First-principles data

Calculations on MgRh (space group R$\bar{3}$m) with MS1 yield a mean atomic volume of 14.8 A^3/atom. Measurements on MgRh (Pm-3m) find a volume of 14.88 Å³/atom (diffraction).
With HSE06, we obtain for Cd6HgSe3Te4 (space group R3m) a mean atomic volume of 32.6 A^3/atom.
Calculations on ScCu$_{3}$ (space group I4/mmm) with r²SCAN+SOC yield a mean atomic volume of 13.9 A^3/atom.
With MACE-MPA-0 (machine-learned potential), we obtain for Pd$_{2}$CaAs$_{2}$ (space group I4/mmm) a mean atomic volume of 19.4 A^3/atom.
Calculations on Mg3NSb (space group Pm-3m) with PBEsol yield a mean atomic volume of 16.4 A^3/atom.
Calculations on Al3BN4 (space group P-43m) (at 1.5 GPa) with r2SCAN yield a mean atomic volume of 9.2 A^3/atom.
Calculations on PtHfS$_{3}$Te (space group P3m1) with LDA yield a mean atomic volume of 21.3 A^3/atom.
Calculations on PdRuSi (space group F$\bar{4}$3m) with r2SCAN yield a mean atomic volume of 14.8 A^3/atom.
With r2SCAN, we obtain for wurtzite ZnTe (space group P63mc) a mean atomic volume of 28.6 A^3/atom. In experiments on ZnTe (P63mc), the volume is 27.59 Å³/atom (diffraction).
Calculations on ordered CdSe$_{0.5}$S$_{0.5}$ (space group P3m1) (3/3 SL) with r2SCAN yield a mean atomic volume of 27.1 A^3/atom.
Calculations on AgPS (space group Pnma) with r2SCAN yield a mean atomic volume of 20.8 A^3/atom.
Calculations on In$_{2}$Ba (space group Imma) (under biaxial strain of +0.75% in the (001) plane) with r2SCAN yield a mean atomic volume of 32.9 A^3/atom.
Calculations on Zr4TiMoN6 (space group P3m1) with r2SCAN yield a mean atomic volume of 11.3 A^3/atom.
With PET-OMat-S (machine-learned potential), we obtain for AuTa$_{4}$ (space group Fmmm) a mean atomic volume of 18.0 A^3/atom.
With TPSS, we obtain for ordered Si$_{0.5}$Ge$_{0.5}$ (space group P$\bar{3}$m1) (under biaxial strain of +1.5% in the (0001) plane) a mean atomic volume of 21.7 A^3/atom.
Calculations on Be$_{4}$HgS$_{2}$Te$_{3}$ (space group R3m) with MACE-MPA-0 (machine-learned potential) (remark: doubtful: it relaxed to a cell whose proportions differ from the given one's by over 8%) yield a mean atomic volume of 21.4 A^3/atom.